Task: estimate the optB86b-vdW result for Nb8In (#69).
Answer: computed band gap 0.0 eV

Task: estimate the LDA result for In3SbSe2 (#139) (+2.4% [110] uniaxial strain, lateral dimensions fixed).
Answer: computed band gap 0.0 eV

Q: What does HSE06 give for ScHfGe4 (#6)?
A: The computed band gap is 0.0 eV.

Task: estimate the PBEsol+D3(BJ)+SOC result for BaMgPH (#186) (-2% (0001) biaxial strain).
Answer: computed band gap 1.0 eV

Q: What does r2SCAN+rVV10 give for Ba2SrMn2O8 (#166) (+0.75% (0001) biaxial strain)?
A: The computed band gap is 1.7 eV.

Task: estimate the mTASK result for ordered Ga0.75Al0.25P0.5As0.5 (#156) ([1-100] axis strained uniaxially by +1.6%).
Answer: computed band gap 1.9 eV

Task: estimate the r²SCAN result for Ti2Ga3N5 (#44) (fixed Sc2Ga3N5 cell).
Answer: computed band gap 0.0 eV

Q: What does HSE06 give for SrPd2Sn2 (P-1)?
A: The computed band gap is 0.0 eV.

In experiments on unstrained SrCu2O2 (I41/amd), the band gap is 3.3 eV (298 K).
Task: estimate the HSE06 result for SrCu2O2 (#141) ([110] axis strained uniaxially by +0.8%).
Answer: computed band gap 3.2 eV

Q: What does MN15-L give for InAl2SbAs2 (#8)?
A: The computed band gap is 1.4 eV.

Q: What does LDA give for Al2NP (Pmc21) (-3% biaxial strain in the (010) plane, other dimensions held)?
A: The computed band gap is 0.4 eV.

Measurements on LiTa0.75Nb0.25O3 (alloy, R3c) find a band gap of 4.18 eV (diffuse reflectance).
Q: What does r²SCAN give for ordered LiTa0.75Nb0.25O3 (#229)?
A: The computed band gap is 2.6 eV.

Task: estimate the HSE06 result for SrPb5Te6 (#12).
Answer: computed band gap 1.5 eV

Task: estimate the vdW-DF result for In4NAs3 (#156) (fixed In4NP3 cell).
Answer: computed band gap 0.0 eV

Task: estimate the r2SCAN0 result for AgCuHgSnSe4 (#82).
Answer: computed band gap 1.0 eV

Task: estimate the PBEsol result for AuMg2AlTe4 (#121) (at a pressure of 1.5 GPa).
Answer: computed band gap 1.3 eV